Simulation summary

orthorhombic strontium dihydroxide (Pnma, No. 62)
functional: HSE06+D3
calculated energy band gap: 6.1 eV

rock-salt NaF (Fm-3m)
functional: BEEF-vdW
heat of formation: -2.9 eV atom⁻¹
experiment: formation enthalpy -136 kcal/mol (from solid metal and gaseous halogen)

triclinic Cs2In2(Te4O10)(TeO3)2 (P-1, No. 2)
functional: rVV10
a-axis length: 5.894 Å
unit cell dimension b: 7.778 Å
lattice constant c: 11.388 Å
α: 80.13 degrees
β: 89.33 degrees
γ: 68.17 degrees

C15 NbCr2 (Fd-3m, No. 227)
functional: DFT (LDA)
isotropic modulus of rigidity: 59.1 GPa
Young's modulus of a randomly oriented polycrystal: 165 GPa
Poisson coefficient ν in the isotropic approximation: 0.394
single-crystal elastic constant C11: 330 GPa
single-crystal elastic constant C12: 225 GPa
single-crystal elastic constant C13: 225 GPa
experiment: shear modulus 79.6 GPa (experiment quoted from Chu et al. 1995), Young's modulus 214.1 GPa (experiment quoted from Chu et al. 1995), Poisson's ratio 0.32 (experiment quoted from Thoma et al. 1997)

half-Heusler hafnium nickel stannide (F-43m, No. 216)
functional: PBE0
isotropic modulus of rigidity: 88.8 GPa
Young's modulus of a randomly oriented polycrystal: 220 GPa
Poisson coefficient ν in the isotropic approximation: 0.238
single-crystal elastic constant C11: 267 GPa
single-crystal elastic constant C12: 76.1 GPa
single-crystal elastic constant C13: 76.1 GPa
experiment: shear modulus 65.9 GPa (half-Heusler, isotropic polycrystal, printed as c44, RUS), Young's modulus 161.1 GPa (half-Heusler, polycrystal, RUS), Poisson's ratio 0.223 (half-Heusler, polycrystal, hot-pressed)

monoclinic dipotassium trimolybdate (C2/c, No. 15)
functional: BLYP
remark: of the electrons alone, at long wavelengths
refractive index: 1.72
optical anisotropy Δn: 0.102

monoclinic lanthanum orthovanadate
functional: vdW-DF2
remark: without LO-TO splitting
highest Γ-point phonon frequency: 841 cm^-1
experiment: highest zone-centre phonon 882 cm⁻¹ (single crystal, polarized Raman)

β-brass (CuZn) (Pm-3m)
functional: DFT-PBEsol
isotropic modulus of rigidity: 37.3 GPa
Young's modulus of a randomly oriented polycrystal: 103 GPa
Poisson coefficient ν in the isotropic approximation: 0.376
single-crystal elastic constant C11: 146 GPa
single-crystal elastic constant C12: 134 GPa
single-crystal elastic constant C13: 134 GPa
experiment: shear modulus 36.9 GPa (298 K, Hill average of single-crystal elastic constants, ultrasonic), Poisson's ratio 0.356 (298 K, adiabatic, Hill average of single-crystal elastic constants, ultrasonic), C11 129.1 GPa (bcc, single crystal, ordered), C12 109.7 GPa (experiment); CuZn (bcc): Young's modulus 98.067 GPa (polycrystal)

skutterudite iridium triarsenide
functional: r²SCAN+D4
cell volume per atom: 19 Å³/atom
experiment: volume 18.97 Å³/atom (diffraction)

orthorhombic Fe3Al2Si4 (Cmcm, No. 63)
functional: revPBE+D3
magnetization M: 0.0 μB/atom

KOs2O6 (Fd-3m)
functional: vdW-DF2
spin moment of osmium: 0.00 μB

YVO4 (I41/amd)
functional: DFT-PBEsol
calculated energy band gap: 2.9 eV
experiment: band gap 3.8 eV

delafossite copper(I) aluminate (R-3m, No. 166)
functional: PBE0
remark: of the electrons alone, at long wavelengths
refractive index: 2.13
optical anisotropy Δn: 0.260

Ca2ZnSi2O7 (P-421m)
functional: DFT (LDA)
remark: of the electrons alone, at long wavelengths
refractive index: 1.77
optical anisotropy Δn: 0.00886
experiment: refractive index 1.6718 (hardystonite, at 589 nm, in the basal plane)

orthorhombic Rb2CuVS4 (Fddd, No. 70)
functional: rVV10
cell volume per atom: 26 Å³/atom
experiment: volume 26.55 Å³/atom (293 K, diffraction)

TbVO4 (I41/amd)
functional: RPBE
single-crystal elastic constant C33: 276 GPa
single-crystal elastic constant C44: 42.4 GPa
single-crystal elastic constant C66: 18.1 GPa
experiment: C66 13.1 GPa